According to r²SCAN+rVV10, averaged at 300 K, rhombohedral indium zinc sulfide [R3m] has a ⟨m_h*⟩ of 0.81 m0. According to r²SCAN+rVV10, averaged at 300 K, AgCrS2 [R3m] has a ⟨m_h*⟩ of 2.03 m0. According to r²SCAN+rVV10, averaged at 300 K, BeCN₂ [Cc] has a ⟨m_h*⟩ of 1.61 m0. According to r²SCAN+rVV10, averaged at 300 K, Cu2ZnGeSe4 [I-4] has a ⟨m_h*⟩ of 0.58 m0. At the a calculation of effective masses (r²SCAN on HSE06's structure, without spin-orbit coupling) level, La₃Na₃Se₈Sn₂ [C2] shows a ⟨m_h*⟩ of 0.26 m0, an electron effective mass for density of states calculations of 0.61 m0, an effective electron mass m_n* in the direction of lowest mass of 0.22 m0, a heaviest principal electron mass of 4.23 m0, an energy separation to the next conduction band at the CBM of 0.17 eV and a density of states effective mass of holes m_dh of 0.87 m0. According to r²SCAN, averaged at 300 K, CoH₆InK₂ [Fm3̄m] has a ⟨m_h*⟩ of 0.20 m0. According to r²SCAN, averaged at 300 K, O₉Si₄Tl₂ [P6₃/m] has a ⟨m_h*⟩ of 1.43 m0. According to r²SCAN+rVV10, averaged at 300 K, AsCsHg₂I₂ [P4̄m2] has a ⟨m_h*⟩ of 1.03 m0. In the lab, BS (R-3m) shows a hole mass of 0.93 m_e (in the basal plane, 295 K, micro-ARPES). At the r²SCAN+rVV10, averaged at 300 K level, boron monosulfide (BS) [C2/m] shows a ⟨m_h*⟩ of 1.62 m0. According to r²SCAN, averaged at 300 K, hafnium oxysulfide (HfOS) [P2₁3] has a ⟨m_h*⟩ of 1.28 m0. At the r²SCAN+rVV10, averaged at 300 K level, AgGaTe₄Zn₂ [P4̄2m] shows a ⟨m_h*⟩ of 0.47 m0. According to r²SCAN, averaged at 300 K, AlP₃Si [Pnma] has a ⟨m_h*⟩ of 0.47 m0. At the r²SCAN+D4, averaged at 300 K level, alpha-ZrNI [Pmmn] shows a ⟨m_h*⟩ of 0.47 m0. According to a calculation of effective masses (r²SCAN on HSE06's structure, without spin-orbit coupling), cubic antiperovskite AsMg₃N has a ⟨m_h*⟩ of 0.60 m0, an electron effective mass for density of states calculations of 0.77 m0, an effective electron mass m_n* in the direction of lowest mass of 0.33 m0, a heaviest principal electron mass of 0.33 m0, an energy separation to the next conduction band at the CBM of 0.00 eV and a density of states effective mass of holes m_dh of 1.27 m0. At the r²SCAN+rVV10, averaged at 300 K level, InGa2Se3 [P1] shows a ⟨m_h*⟩ of 0.36 m0. According to r²SCAN, averaged at 300 K, Ba₂KO₁₀Ta₃ [Amm2] has a ⟨m_h*⟩ of 1.81 m0. According to r²SCAN, averaged at 300 K, Al₃Cu₃Ge₈Se₁₄ [C2] has a ⟨m_h*⟩ of 1.20 m0. At the r²SCAN+rVV10, averaged at 300 K level, CrISe [Pmmn] shows a ⟨m_h*⟩ of 0.31 m0. According to r²SCAN+rVV10, averaged at 300 K, K₂PbSb₂Sn [P3m1] has a ⟨m_h*⟩ of 0.33 m0. According to r²SCAN+rVV10, averaged at 300 K, aluminium thiophosphate (AlPS₄) [I222] has a ⟨m_h*⟩ of 1.982 m0. At the a calculation of effective masses (r²SCAN on HSE06+D3's structure, without spin-orbit coupling) level, vacancy-ordered double perovskite cesium hexabromopalladate [Fm3̄m] shows a ⟨m_h*⟩ of 1.64 m0, an electron effective mass for density of states calculations of 1.13 m0, an effective electron mass m_n* in the direction of lowest mass of 0.57 m0, a heaviest principal electron mass of 0.57 m0, an energy separation to the next conduction band at the CBM of 1.02 eV and a density of states effective mass of holes m_dh of 6.13 m0. At the r²SCAN, averaged at 300 K level, bismuth orthoniobate (BiNbO₄) [P2/c] shows a ⟨m_h*⟩ of 0.92 m0. According to r²SCAN, averaged at 300 K, CaN₂Zn₂ [P3̄m1] has a ⟨m_h*⟩ of 0.73 m0. At the r²SCAN, averaged at 300 K level, strontium diazide (Sr(N₃)₂) [Fddd] shows a ⟨m_h*⟩ of 5.45 m0.